[PBEsol on HSE06 bands with spin–orbit coupling] ordered Sc0.25In0.25Ga0.5N in R-3m, biaxial ε_∥ = +2.4%, (0001) plane: electron mobility at 300 K (mean over directions) = 431.1 cm²/(V s), electron mobility at 300 K (in the strained plane, on average) = 431.9 cm²/(V s), electron mobility at 300 K (normal to the strained plane) = 429.5 cm²/(V s), hole mobility at 300 K (mean over directions) = 48.30 cm²/(V s), hole mobility at 300 K (in the strained plane, on average) = 35.01 cm²/(V s), hole mobility at 300 K (normal to the strained plane) = 74.89 cm²/(V s)
[PBEsol on HSE06 bands with spin–orbit coupling] Al2PBi in I-42d, uniaxially strained by +3% along [001]: electron mobility at 300 K (mean over directions) = 528.8 cm²/(V s), electron mobility at 300 K (along the stress) = 489.1 cm²/(V s)
[PBEsol on HSE06 bands with spin–orbit coupling] ordered Sc0.5In0.5N in R-3m, under an applied pressure of 3 GPa: electron mobility at 300 K (mean over directions) = 119.4 cm²/(V s), electron mobility at 300 K (in the basal plane) = 117.4 cm²/(V s), electron mobility at 300 K (along c) = 123.3 cm²/(V s), hole mobility at 300 K (mean over directions) = 176.5 cm²/(V s), hole mobility at 300 K (in the basal plane) = 226.4 cm²/(V s), hole mobility at 300 K (along c) = 76.64 cm²/(V s)
[PBEsol on HSE06 bands with spin–orbit coupling] magnesium zinc nitride (MgZn2N2) in P-3m1, biaxial ε_∥ = +1%, (0001) plane: electron mobility at 300 K (mean over directions) = 789.8 cm²/(V s), electron mobility at 300 K (in the strained plane, on average) = 769.1 cm²/(V s), electron mobility at 300 K (normal to the strained plane) = 831.2 cm²/(V s)
[PBEsol on HSE06 bands with spin–orbit coupling] α-beryllia: electron mobility at 300 K (mean over directions) = 454.1 cm²/(V s), electron mobility at 300 K (in the basal plane) = 447.1 cm²/(V s), electron mobility at 300 K (along c) = 468.2 cm²/(V s)
[PBEsol on HSE06 bands with spin–orbit coupling] CuPt-ordered InAlP2 in R3m, at 1 GPa: electron mobility at 300 K (mean over directions) = 325.7 cm²/(V s), electron mobility at 300 K (in the basal plane) = 297.9 cm²/(V s), electron mobility at 300 K (along c) = 381.2 cm²/(V s), hole mobility at 300 K (mean over directions) = 178.5 cm²/(V s), hole mobility at 300 K (in the basal plane) = 236.1 cm²/(V s) [measured: Al0.5In0.5P (alloy, F-43m): electron mobility = 400 cm²/(V s) (1e+17 carriers per cm³, 300 K, n-type, Se-doped)]
[PBEsol on HSE06 bands with spin–orbit coupling] zinc aluminum tin nitride (ZnAl2SnN4) in I-4: electron mobility at 300 K (mean over directions) = 711.2 cm²/(V s), electron mobility at 300 K (in the basal plane) = 733.2 cm²/(V s), electron mobility at 300 K (along c) = 667.2 cm²/(V s), hole mobility at 300 K (mean over directions) = 34.78 cm²/(V s), hole mobility at 300 K (in the basal plane) = 31.15 cm²/(V s), hole mobility at 300 K (along c) = 42.05 cm²/(V s)
[PBEsol on HSE06 bands with spin–orbit coupling] B3 beryllium sulphide, uniaxially strained by +2% along [001]: electron mobility at 300 K (mean over directions) = 519.1 cm²/(V s), electron mobility at 300 K (along the stress) = 653.4 cm²/(V s), electron mobility at 300 K (across the stress, on average) = 451.9 cm²/(V s), hole mobility at 300 K (mean over directions) = 163.7 cm²/(V s), hole mobility at 300 K (along the stress) = 166.3 cm²/(V s), hole mobility at 300 K (across the stress, on average) = 162.3 cm²/(V s)
[PBEsol on HSE06 bands with spin–orbit coupling] ordered Mg0.5Cd0.5S0.5Te0.5 in Pmm2, biaxial ε_∥ = -1.5%, (001) plane: electron mobility at 300 K (mean over directions) = 322.8 cm²/(V s), electron mobility at 300 K (in the strained plane, on average) = 313.2 cm²/(V s), electron mobility at 300 K (normal to the strained plane) = 342.1 cm²/(V s), hole mobility at 300 K (mean over directions) = 45.20 cm²/(V s), hole mobility at 300 K (in the strained plane, on average) = 58.83 cm²/(V s), hole mobility at 300 K (normal to the strained plane) = 17.96 cm²/(V s)
[PBEsol on HSE06 bands with spin–orbit coupling] ordered Ga0.5Al0.5N in R-3m, under an applied pressure of 16 GPa: electron mobility at 300 K (mean over directions) = 637.0 cm²/(V s), electron mobility at 300 K (in the basal plane) = 601.3 cm²/(V s), electron mobility at 300 K (along c) = 708.2 cm²/(V s), hole mobility at 300 K (mean over directions) = 49.31 cm²/(V s), hole mobility at 300 K (in the basal plane) = 50.65 cm²/(V s), hole mobility at 300 K (along c) = 46.64 cm²/(V s) [measured: Ga0.5Al0.5N (alloy, P63mc): electron mobility = 33.6 cm²/(V s) (film, doped, 1.4e+18 carriers per cm³, 295 K, Hall mobility, van der Pauw Hall effect); Ga0.5Al0.5N (alloy, wurtzite, P63mc): hole mobility = 2.7 cm²/(V s) (film, 2.2e+17 carriers per cm³, p-type, Mg-doped, on AlN/sapphire template)]
[PBEsol on HSE06 bands with spin–orbit coupling] wurtzite zinc(II) selenide: electron mobility at 300 K (mean over directions) = 731.9 cm²/(V s), electron mobility at 300 K (in the basal plane) = 708.1 cm²/(V s), electron mobility at 300 K (along c) = 779.3 cm²/(V s), hole mobility at 300 K (mean over directions) = 62.05 cm²/(V s), hole mobility at 300 K (in the basal plane) = 72.19 cm²/(V s), hole mobility at 300 K (along c) = 41.76 cm²/(V s) [measured: ZnSe (F-43m): electron mobility = 0.053 m²/(V s) (300 K), electron mobility = 600 cm²/(V s) (295 K), hole mobility = 28 cm²/(V s) (300 K, undoped); ZnSe (phase not stated): hole mobility = 28 cm²/(V s) (300 K, zincblende and wurtzite not distinguished)]
[PBEsol on HSE06 bands with spin–orbit coupling] AlBP2 in P-4m2, under an applied pressure of 8 GPa (remark: doubtful): electron mobility at 300 K (mean over directions) = 308.9 cm²/(V s), electron mobility at 300 K (in the basal plane) = 273.3 cm²/(V s), electron mobility at 300 K (along c) = 380.1 cm²/(V s), hole mobility at 300 K (along c) = 515.0 cm²/(V s)
[PBEsol on HSE06 bands with spin–orbit coupling] ordered Mg0.5Zn0.5Se in P-4m2, biaxial ε_∥ = +2.25%, (001) plane: electron mobility at 300 K (mean over directions) = 415.2 cm²/(V s), electron mobility at 300 K (in the strained plane, on average) = 417.0 cm²/(V s), electron mobility at 300 K (normal to the strained plane) = 411.6 cm²/(V s), hole mobility at 300 K (mean over directions) = 40.50 cm²/(V s), hole mobility at 300 K (in the strained plane, on average) = 33.26 cm²/(V s), hole mobility at 300 K (normal to the strained plane) = 54.97 cm²/(V s)
[PBEsol on HSE06 bands with spin–orbit coupling] ordered Ga0.25Al0.75Sb in P-43m: electron mobility at 300 K (mean over directions) = 4420 cm²/(V s), hole mobility at 300 K (mean over directions) = 545.3 cm²/(V s)
[PBEsol on HSE06 bands with spin–orbit coupling] TaSe2H in R3m: electron mobility at 300 K (mean over directions) = 505.0 cm²/(V s), electron mobility at 300 K (in the basal plane) = 459.1 cm²/(V s), electron mobility at 300 K (along c) = 596.9 cm²/(V s)
[PBEsol on HSE06 bands with spin–orbit coupling] aluminium monosulfide in Pnnm: electron mobility at 300 K (mean over directions) = 10.73 cm²/(V s), hole mobility at 300 K (mean over directions) = 14.45 cm²/(V s)
[PBEsol on HSE06 bands with spin–orbit coupling] Zr2N2O in I4/mmm, biaxial ε_∥ = +0.8%, (001) plane: electron mobility at 300 K (mean over directions) = 185.2 cm²/(V s), electron mobility at 300 K (in the strained plane, on average) = 276.8 cm²/(V s), electron mobility at 300 K (normal to the strained plane) = 1.989 cm²/(V s), hole mobility at 300 K (mean over directions) = 73.84 cm²/(V s), hole mobility at 300 K (in the strained plane, on average) = 110.5 cm²/(V s), hole mobility at 300 K (normal to the strained plane) = 0.546 cm²/(V s)
[PBEsol on HSE06 bands with spin–orbit coupling] KSbTe2 in R-3m: electron mobility at 300 K (mean over directions) = 207.6 cm²/(V s), electron mobility at 300 K (in the basal plane) = 284.2 cm²/(V s), electron mobility at 300 K (along c) = 54.27 cm²/(V s)
[PBEsol on HSE06 bands with spin–orbit coupling] ordered Ga0.75Al0.25N in P3m1, biaxial ε_∥ = -2.4%, (0001) plane: electron mobility at 300 K (mean over directions) = 1181 cm²/(V s), electron mobility at 300 K (in the strained plane, on average) = 1138 cm²/(V s), electron mobility at 300 K (normal to the strained plane) = 1265 cm²/(V s), hole mobility at 300 K (mean over directions) = 46.73 cm²/(V s), hole mobility at 300 K (in the strained plane, on average) = 65.03 cm²/(V s), hole mobility at 300 K (normal to the strained plane) = 10.14 cm²/(V s) [measured: Ga0.75Al0.25N (alloy, amorphous): electron mobility = 63.1 cm²/(V s) (film, 4.6e+10 carriers per cm³, Hall mobility, undoped, pulsed laser deposited)]
[PBEsol on HSE06 bands with spin–orbit coupling] ScIn2N3 in P3m1, -2% biaxial strain in the (0001) plane: electron mobility at 300 K (mean over directions) = 942.9 cm²/(V s), electron mobility at 300 K (in the strained plane, on average) = 995.4 cm²/(V s), electron mobility at 300 K (normal to the strained plane) = 838.1 cm²/(V s), hole mobility at 300 K (mean over directions) = 34.55 cm²/(V s), hole mobility at 300 K (in the strained plane, on average) = 49.92 cm²/(V s), hole mobility at 300 K (normal to the strained plane) = 3.827 cm²/(V s)
[PBEsol on HSE06 bands with spin–orbit coupling] B3N2As in I-4m2, uniaxially strained by -1.2% along [001]: electron mobility at 300 K (mean over directions) = 556.1 cm²/(V s), electron mobility at 300 K (along the stress) = 124.6 cm²/(V s), electron mobility at 300 K (across the stress, on average) = 771.8 cm²/(V s), hole mobility at 300 K (mean over directions) = 108.5 cm²/(V s), hole mobility at 300 K (along the stress) = 29.03 cm²/(V s), hole mobility at 300 K (across the stress, on average) = 148.3 cm²/(V s)
[PBEsol on HSE06 bands with spin–orbit coupling] SrZrO2Te in P4mm: electron mobility at 300 K (mean over directions) = 50.06 cm²/(V s), electron mobility at 300 K (in the basal plane) = 13.71 cm²/(V s), electron mobility at 300 K (along c) = 122.8 cm²/(V s), hole mobility at 300 K (mean over directions) = 19.75 cm²/(V s), hole mobility at 300 K (in the basal plane) = 29.59 cm²/(V s), hole mobility at 300 K (along c) = 0.070 cm²/(V s)
[PBEsol on HSE06 bands with spin–orbit coupling] ordered Ga0.5Al1.5NP in Pm, uniaxially strained by +1.5% along [001]: electron mobility at 300 K (mean over directions) = 873.7 cm²/(V s), electron mobility at 300 K (along the stress) = 855.0 cm²/(V s), electron mobility at 300 K (across the stress, on average) = 883.1 cm²/(V s), hole mobility at 300 K (mean over directions) = 128.5 cm²/(V s), hole mobility at 300 K (along the stress) = 11.47 cm²/(V s), hole mobility at 300 K (across the stress, on average) = 187.0 cm²/(V s)
[PBEsol on HSE06 bands with spin–orbit coupling] aluminium monoxycarbide in P-4m2, biaxial ε_∥ = +3%, (001) plane: electron mobility at 300 K (mean over directions) = 499.1 cm²/(V s), electron mobility at 300 K (in the strained plane, on average) = 287.9 cm²/(V s), electron mobility at 300 K (normal to the strained plane) = 921.4 cm²/(V s), hole mobility at 300 K (mean over directions) = 67.18 cm²/(V s), hole mobility at 300 K (in the strained plane, on average) = 92.59 cm²/(V s), hole mobility at 300 K (normal to the strained plane) = 16.34 cm²/(V s)
[PBEsol on HSE06 bands with spin–orbit coupling] ordered In0.5Ga0.5N in I-42d: electron mobility at 300 K (mean over directions) = 2211 cm²/(V s), electron mobility at 300 K (in the basal plane) = 2272 cm²/(V s), electron mobility at 300 K (along c) = 2089 cm²/(V s), electron mobility at 300 K (in the strained plane, on average) = 2272 cm²/(V s), electron mobility at 300 K (normal to the strained plane) = 2089 cm²/(V s), hole mobility at 300 K (mean over directions) = 68.90 cm²/(V s)
[PBEsol on HSE06 bands with spin–orbit coupling] cinnabar (HgS) in P3221: electron mobility at 300 K (mean over directions) = 46.96 cm²/(V s), electron mobility at 300 K (in the basal plane) = 39.02 cm²/(V s), electron mobility at 300 K (along c) = 62.83 cm²/(V s), electron mobility at 300 K (along the stress) = 62.83 cm²/(V s), electron mobility at 300 K (across the stress, on average) = 39.02 cm²/(V s) [measured: electron mobility = 45 cm²/(V s) (trigonal, 300 K, Hall mobility), electron mobility = 10 cm²/(V s) (cinnabar, single crystal, in the basal plane), electron mobility = 45 cm²/(V s) (α, along c)]
[PBEsol on HSE06 bands with spin–orbit coupling] AlB2N3 in P3m1, uniaxially strained by -0.5% along [11-20]: electron mobility at 300 K (mean over directions) = 352.0 cm²/(V s), electron mobility at 300 K (along the stress) = 286.6 cm²/(V s), electron mobility at 300 K (across the stress, on average) = 384.7 cm²/(V s), hole mobility at 300 K (mean over directions) = 42.26 cm²/(V s), hole mobility at 300 K (along the stress) = 72.94 cm²/(V s), hole mobility at 300 K (across the stress, on average) = 26.92 cm²/(V s)
[PBEsol on HSE06 bands with spin–orbit coupling] ordered InSe0.5S0.5 in Cm, uniaxially strained by +2% along [010]: electron mobility at 300 K (mean over directions) = 161.1 cm²/(V s), electron mobility at 300 K (along the stress) = 130.2 cm²/(V s), electron mobility at 300 K (across the stress, on average) = 176.6 cm²/(V s), hole mobility at 300 K (mean over directions) = 111.3 cm²/(V s), hole mobility at 300 K (along the stress) = 107.7 cm²/(V s), hole mobility at 300 K (across the stress, on average) = 113.1 cm²/(V s)
[PBEsol on HSE06 bands with spin–orbit coupling] carborundum in P-6m2, under an applied pressure of 4 GPa: electron mobility at 300 K (mean over directions) = 235.7 cm²/(V s), electron mobility at 300 K (in the basal plane) = 296.9 cm²/(V s), electron mobility at 300 K (along c) = 113.3 cm²/(V s), hole mobility at 300 K (mean over directions) = 77.31 cm²/(V s), hole mobility at 300 K (in the basal plane) = 86.75 cm²/(V s), hole mobility at 300 K (along c) = 58.42 cm²/(V s) [measured: SiC (4H, P63mc): electron mobility = 1000 cm²/(V s) (in the basal plane, 298 K, low doping); SiC (4H, P63mc) at ambient pressure: electron mobility = 950 cm²/(V s) (300 K, drift mobility), electron mobility = 0.1 m²/(V s) (along c), hole mobility = 120 cm²/(V s) (300 K, maximum), hole mobility = 120 cm²/(V s) (in the basal plane, 298 K), hole mobility = 120 cm²/(V s) (along c, 298 K)]
[PBEsol on HSE06 bands with spin–orbit coupling] zinc-blende beryllium telluride, +0.75% [110]/[001] shear strain: electron mobility at 300 K (mean over directions) = 381.4 cm²/(V s), hole mobility at 300 K (mean over directions) = 537.0 cm²/(V s) [measured: unstrained BeTe (zincblende, F-43m): hole mobility = 20 cm²/(V s) (298 K)]
[PBEsol on HSE06 bands with spin–orbit coupling] GaAlSb2 in R3m, -1.2% biaxial strain in the (0001) plane: electron mobility at 300 K (mean over directions) = 5354 cm²/(V s), electron mobility at 300 K (in the strained plane, on average) = 5662 cm²/(V s), electron mobility at 300 K (normal to the strained plane) = 4738 cm²/(V s), hole mobility at 300 K (mean over directions) = 1209 cm²/(V s), hole mobility at 300 K (in the strained plane, on average) = 1592 cm²/(V s), hole mobility at 300 K (normal to the strained plane) = 443.8 cm²/(V s) [measured: Al0.5Ga0.5Sb (alloy, F-43m): electron mobility = 119 cm²/(V s) (film, 4.1e+17 carriers per cm³, 300 K, Hall mobility, n-type, Te-doped, in the dark)]
[PBEsol on HSE06 bands with spin–orbit coupling] ordered TiPtGe0.5Si0.5 in R3m, uniaxially strained by -2.25% along [0001]: electron mobility at 300 K (mean over directions) = 101.9 cm²/(V s), electron mobility at 300 K (along the stress) = 102.2 cm²/(V s), electron mobility at 300 K (across the stress, on average) = 101.8 cm²/(V s), hole mobility at 300 K (mean over directions) = 126.0 cm²/(V s), hole mobility at 300 K (along the stress) = 224.2 cm²/(V s), hole mobility at 300 K (across the stress, on average) = 76.95 cm²/(V s)